Calculated properties

LiBiS2 [R-3m]
functional: HSE06@PBE
calculated bandgap: 1.99 eV

trigonal AlGaNSb [P3m1, no. 156], on the lattice of GaAlNAs
functional: LAK
calculated bandgap: 0.00 eV

Ga2AsBi [P3m1]
functional: r²SCAN+D3(BJ)
calculated bandgap: 0.00 eV

orthorhombic TaBiBa2O6 [Amm2, no. 38]
functional: rSCAN
calculated bandgap: 0.74 eV
lab value: TaBiBa2O6 (R-3): band gap = 3.2 eV (film, 40 nm, optical absorption)

orthorhombic Nb4CP3 [Pmmm, no. 47], at 20 GPa
functional: WC
calculated bandgap: 0.00 eV

MgZnO2 [P-6m2]
functional: HSE06@PBE
calculated bandgap: 3.02 eV
lab value: Mg0.5Zn0.5O (alloy): band gap = 4.5 eV (film)

rhombohedral ordered Hf0.25Zr0.5Ti0.25O2 [R3m, no. 160]
functional: DFT-r2SCAN
calculated bandgap: 2.42 eV

orthorhombic ordered SnSe0.5Te0.5 [Amm2, no. 38], +1.5% biaxial strain in the (001) plane
functional: PBE0
calculated bandgap: 1.10 eV

Zn2SSe [P3m1]
functional: DFT-PBE
calculated bandgap: 1.53 eV

rhombohedral GaInO3 [R32, no. 155], +3% shear strain between [0001] and [1-100]
functional: HSE06@PBE
remark: doubtful: the step to a band edge, which was taken from another method's bands, may not hold here
calculated bandgap: 2.92 eV
lab value: unstrained GaInO3 (β-Ga2O3 type, C2/m): band gap = 3.3 eV (approximate)

zinc-blende CdTe [F-43m, no. 216]
functional: GW (G0W0@PBE)
calculated bandgap: 1.45 eV
lab value: band gap = 1.5 eV (bulk)

trigonal Se [P3221, no. 154]
functional: DFT-HSE06
calculated bandgap: 1.08 eV
lab value: band gap = 1.8 eV (grey (trigonal))